rev-vdW-DF2 run on NbAuAl2 in P4/mmm finished: lowest ω_opt(Γ) (< 0 if imaginary) = 58.49 1/cm
rev-vdW-DF2 run on 4H-tin disulfide in P63mc, +2% isotropic strain within the (0001) plane finished: lowest ω_opt(Γ) (< 0 if imaginary) = 28.32 1/cm, Tr(κ_L)/3 at 300 K = 6.997 W/m-K, phonon thermal conductivity perpendicular to the c-axis at 300 K = 9.587 W/m-K, κ_L,c(300 K) = 1.818 W/m-K, isotopically pure lattice thermal conductivity κ_pure at 300 K, averaged over x, y and z = 7.105 W/m-K; vs experiment: SnS2 (P-3m1): thermal conductivity = 3.45 W/(m K) (nanostructure, 16 nm, in the basal plane, 295 K, microfabricated thermoelectric measurement platform)